Calculated properties

According to DFT-PBEsol, rock-salt SnTe [Fm-3m] has a volume per atom of 31.0 Å^3/atom. In experiments on it, the volume is 31.55 Å³/atom (diffraction). At the HSE06@PBE level, the (100) surface of InAl₂P₃ [Cmc2₁] (6.0 Å thick) shows a computed minimum vertical band gap of 2.423 eV.